Computed values

crystal & space group & case & method & remark & ΔH_f [eV atom⁻¹] & measured \\
\hline
In3GaAl2P6 & Cm & - & SCAN+rVV10 & doubtful: it includes the strain energy of another functional's geometry & -0.46 & - \\
LiScI4 & C2/m & 2D slab, 1 layer thick & MS2 & doubtful: it includes the strain energy of another functional's geometry & -1.44 & - \\
KTaO3 & Pm-3m & - & RPA@r2SCAN & doubtful: it includes the strain energy of another functional's geometry & -2.88 & formation enthalpy = -1408 kJ/mol (perovskite, powder, calorimetry) \\
Ni6SbTe2 & I4mm & - & HSE06 & doubtful: it includes the strain energy of another functional's geometry & -0.22 & - \\